Crystal & Space group & System & Theory & Remark & Result & experiment \\
\hline
Ba2Sr2Cu & P4/mmm & - & r²SCAN & - & ρ$_{0λ}$ along c 28.18 10⁻¹⁶ Ω m² & - \\
LiBeAs & P6$_{3}$mc & - & LDA & - & calculated band-gap energy 1.46 eV & - \\
BaPdNiGa & R3m & - & HSE & - & formation enthalpy -0.55 eV/atom & - \\
NbRhPb & F-43m & - & GGA-PBEsol & without LO-TO splitting & maximum zone-center phonon frequency (no LO-TO splitting) 210 cm⁻¹ & - \\
Mo2VRh & P4/mmm & - & PET-OMat-S (machine-learned potential) & - & lowest zone-center optical phonon frequency (negative if imaginary) 130.4 cm⁻¹ & - \\
La3BiO6 & R-3 & - & SevenNet-l3i5 (machine-learned potential) & - & cell volume per atom 18.4 Å³ per atom & - \\
MgCd$_{2}$HgTe$_{4}$ & Pm & - & PET-OMat-S (machine-learned potential) & - & Voigt–Reuss–Hill shear modulus 12.41 GPa; isotropic Young's modulus in the Voigt–Reuss–Hill (VRH) scheme 33.25 GPa; ν (Hill average) 0.339; polycrystalline longitudinal sound velocity 3.037 km/s; transverse sound velocity v$_{t}$ of the polycrystalline aggregate 1.498 km/s; Debye temperature from elastic constants 151.6 K & - \\
Ca$_{3}$PBr$_{3}$ & Pm-3m & - & r²SCAN & - & cell length a 5.865 angstrom; ρ 3.218 g/cm³; average nearest-neighbor distance 2.933 angstrom; min. Ca–1NN distance 2.933 angstrom; longest Ca bond length in the first coordination shell 2.933 angstrom & - \\
PtAl$_{5}$ & C2/m & - & GGA-PBEsol & - & lowest zone-center optical phonon frequency (negative if imaginary) 91.20 cm⁻¹; electron-phonon coupling strength λ 0.490; electronic MFP λ$_{e}$ (T = 300 K) 10.21 nm & - \\
HgBr$_{3}$ & C2 & - & HSE12 & doubtful: it relaxed to a cell whose proportions differ from the given one's by over 8% & lowest zone-center optical phonon frequency (negative if imaginary) 12.45 cm⁻¹ & - \\
Ti2RhNi & P4/mmm & - & LDA & - & density of states within about 0.2 eV of the Fermi energy 1.201 states/eV per atom; mean carrier speed at the Fermi energy 2.716 10⁵ m/s & - \\
Nb2W3Ta4 & P-3m1 & - & r²SCAN & - & ρ 15.71 g/cm³; average nearest-neighbor distance 2.772 angstrom; cell length a 4.603 angstrom; lattice constant c 8.415 angstrom; ⟨d$_{NN}$⟩ (Ta site, 8-fold coordination) 2.822 angstrom & - \\
SiC$_{3}$O$_{8}$ & C2 & - & r²SCAN & - & ε$_{s}$ 5.4 & - \\
BaSr$_{3}$N$_{4}$Cl$_{2}$ & P1 & - & HSE & - & cell volume per atom 20.9 Å³ per atom & - \\
YTaO$_{4}$ & Pnc2 & at the lattice parameters of ScTaO$_{4}$ & HSE & - & calculated E$_{g}$^dir 5.237 eV & unstrained YTaO4 (C2/c): optical gap 5.0 eV (single crystal, absorption edge from Tauc plots of polarized transmittance) \\
TiVGe2Si2 & F222 & on the lattice of TiNbGe2Si2 & HSE & - & density of states within about 0.2 eV of the Fermi energy 0.268 states/eV per atom & - \\
BaSr$_{2}$Sb$_{2}$ & P-3m1 & - & HSE & - & calculated E$_{g}$^dir 1.507 eV & - \\
TiCoSb & P4/nmm & - & LAK & - & formation enthalpy -0.17 eV/atom & - \\
Hf$_{2}$NbSn & P4/mmm & - & HSE & - & cell volume per atom 20.8 Å³ per atom & - \\
LaTiSi & P4/nmm & - & GGA-PBEsol & - & Drude plasma energy ħω_p averaged over directions 2.966 eV; unscreened plasma energy in the basal plane 3.055 eV; Drude plasma energy ħω_p along the c axis 2.779 eV; bulk resistivity × MFP, directional mean 13.32 10⁻¹⁶ Ω m²; bulk resistivity × MFP, basal plane 12.61 10⁻¹⁶ Ω m²; ρ$_{0λ}$ along c 15.02 10⁻¹⁶ Ω m² & - \\
BaIr$_{2}$BAs & I4mm & - & r²SCAN & - & cell length a 3.994 angstrom; lattice constant c 12.17 angstrom; ρ 10.39 g/cm³; average nearest-neighbor distance 2.437 angstrom & - \\
BeCu$_{2}$GeSe$_{2}$S$_{2}$ & C2 & - & B1WC & - & cell volume per atom 18.2 Å³ per atom & - \\
CaMg$_{2}$P$_{2}$O$_{8}$ & P-3 & - & AM05 & - & calculated band-gap energy 5.11 eV & - \\
BeZn$_{3}$S$_{3}$Te & P3m1 & - & GGA-PBEsol & - & Debye temperature from elastic constants 327.9 K & - \\
TaMoPt6 & P-6m2 & - & MS1 & - & cell volume per atom 15.0 Å³ per atom & - \\
BaSbSi & P-6m2 & - & PET-OMat-S (machine-learned potential) & - & cell volume per atom 32.1 Å³ per atom & - \\
La3As2S & P-3m1 & - & HSE & without LO-TO splitting & maximum zone-center phonon frequency (no LO-TO splitting) 225 cm⁻¹ & - \\
Pb$_{2}$Zn$_{3}$Se$_{4}$Te & R3m & - & r²SCAN & - & ρ 6.034 g/cm³; average nearest-neighbor distance 2.620 angstrom; cell length a 4.111 angstrom; lattice constant c 59.46 angstrom; ⟨d$_{NN}$⟩ (Pb site, 4-fold coordination) 3.033 angstrom & - \\
thortveitite-type In$_{2}$Si$_{2}$O$_{7}$ & - & - & vdW-DF-cx & - & cell volume per atom 12.2 Å³ per atom & volume 11.89 Å³/atom (300 K, diffraction) \\
KO2Cl & C2/c & - & HSE & doubtful & orientationally averaged effective hole mass (harmonic average) 4.419 mₑ & - \\
Sr$_{2}$NiCuSb$_{2}$ & P-6m2 & - & HSE & - & compression modulus 55 GPa & - \\
AlP & P4$_{2}$/mnm & under biaxial strain of +3% in the (100) plane & RS-DDH & - & calculated band-gap energy 2.19 eV & unstrained AlP (phase not stated): band gap 2.45 eV (approximate) \\